Computed values

[HSEsol+SOC] Mo2Si4VZr (Pmm2, orthorhombic): theoretical E_gap = 0.00 eV
[BLYP] Pt2Si (I4/mmm): average volume per atom = 16.8 A^3/atom [experiment: volume = 15.49 Å³/atom (diffraction)]
[r²SCAN] C4HfMoSi2 (P3m1, trigonal), under biaxial strain of -2% in the (0001) plane: average volume per atom = 12.0 A^3/atom
[PBEsol] CaHOF (R3m), +0.8% biaxial strain in the (0001) plane: elastic strain energy = 0.680 meV atom⁻¹, direction-averaged in-plane stress σ_ip (positive for tension) = 1.011 GPa
[optB88-vdW] CuNi7 (Fm-3m, cubic), lattice fixed to that of Ni7Ag: density of states N(E) averaged over approximately E_F ± 0.2 eV = 1.522 states/eV per atom, spin polarization near the Fermi level = -74.67 %, maximum site-projected spin moment = 0.592 μ_B
[SOGGA11-X] Mg2AsP7 (P1): theoretical lowest direct bandgap = 2.820 eV
[HSE06] Al4PAs2Sb (I-4): theoretical E_gap = 1.70 eV
[r²SCAN] Mg3RhSc2 (P4/mmm, tetragonal): lowest Γ-point phonon frequency excluding acoustic modes (imaginary reported as negative) = 92.97 1/cm